TaVO₅ [No. 11]; PBEsol; average volume per atom: 12.8 Å³ per atom [experiment: TaVO5 (Pnma): volume 16.19 Å³/atom (diffraction)]
ordered CdS₀.₂₅Se₀.₅Te₀.₂₅ [No. 6], (001) biaxial strain, ε = -2%; r2SCAN; cell length a: 6.990 Å; b-axis length: 4.282 Å; unit-cell edge length c: 7.740 Å; density ρ: 5.500 g/cm^3; average distance from each atom to its closest neighbor: 2.612 Å; shortest Se nearest-neighbour distance: 2.619 Å
Ta2O5 [Pmm2], -1.5% uniaxial strain along [010]; optB88-vdW; mh* (harmonic average over directions): 1.811 m_0
WCrO₄ [No. 71], [001], [010] shear strain component = +1.5%; PET-OMat-S (machine-learned potential) (remark: doubtful: it relaxed to a cell whose proportions differ from the given one's by over 8%); strain energy per atom: 0.771 meV per atom; σ_shear: 1.453 GPa